DFT results

Task: estimate the HSE result for a (11-20)-oriented surface of BaNiF6 [R-3m, no. 166] (7.3 Å film).
Answer: electron affinity (EA) 6.31 eV

Task: estimate the HISS result for the (010) surface of Cu2V2O7 [Fdd2] (10.2 Å film) (remark: not the ground state).
Answer: calculated energy gap 3.56 eV
Measurements on bulk Cu2V2O7 (Fdd2) find a band gap of 2.13 eV (powder, diffuse reflectance).

Q: What does MACE-MPA-0 (machine-learned potential) give for Cu3NiAl4 [P4/mmm, no. 123]?
A: The Hill-averaged shear modulus G_H is 35.29 GPa, the Hill-averaged Young's modulus is 97.39 GPa, the C11 is 144.9 GPa, the C12 is 129.6 GPa, the C13 is 129.2 GPa and the C33 is 151.6 GPa.

Q: What does GGA-PBEsol give for a neutral silicon monovacancy (5-fold site) in Sr2Pt4NiSi3 [P-4m2, no. 115] (30-atom cell)?
A: The electronic DOS in a window of about ±0.4 eV centered on the Fermi energy is 0.643 states/eV per atom.

Task: estimate the GGA-PBEsol result for Sn3InGe11C3 [P1, no. 1] (close pair) (remark: doubtful: the cells may differ in a second way, such as a distortion that only some of them made, so their differences needn't come from the stated change).
Answer: pair interaction energy (negative = attractive) -1.405 eV

Task: estimate the r²SCAN result for MgHgZn4Te6 [P3m1].
Answer: enthalpy of formation -0.56 eV/atom

Task: estimate the GGA-PBEsol result for zirconium on the titanium site in TiNbCo4Al2 [P-4m2, no. 115] (1 in 4).
Answer: electronic DOS in a window of about ±0.4 eV centered on the Fermi energy 0.830 states/eV per atom

Q: What does GGA-PBEsol give for chlorine on the selenium site (site 2 of 3) in Ba6SSe5 [C2/m, no. 12] (1 in 20)?
A: The ΔE_sub is -0.32 eV.

Q: What does r²SCAN give for ruthenium on the strontium site in antiferrodistortive SrTiO3 (1 in 8)?
A: The ΔE_sub is 8.77 eV.

Task: estimate the r²SCAN result for a (100)-oriented surface of La3AuAg3 [Imm2, no. 44] (9.3 Å film).
Answer: average nearest-neighbor distance 2.937 Å, film thickness (nucleus to nucleus) 7.779 Å and shortest interatomic distance d_min 2.737 Å

Task: estimate the N12 result for a sheet of 1T-TaTe2 [P-3m1] (2 layers).
Answer: work function φ 4.12 eV

Task: estimate the HSE result for a (11-20)-oriented surface of MgYCuP2 [P3m1, no. 156] (16.0 Å film).
Answer: calculated energy gap 1.16 eV